DFT results

[MACE-MPA-0 (machine-learned potential)] moganite (SiO2), under biaxial strain of -1.6% in the (010) plane: mean atomic volume = 13.3 Å^3/atom [experiment: unstrained SiO2 (C2/c): volume = 12.67 Å³/atom (298 K, diffraction)]
[PET-OMAD-S (machine-learned potential)] W2NbTa3C3 (P3m1), 25% unlike-species pairs, P3m1 ordering: mean atomic volume = 13.2 Å^3/atom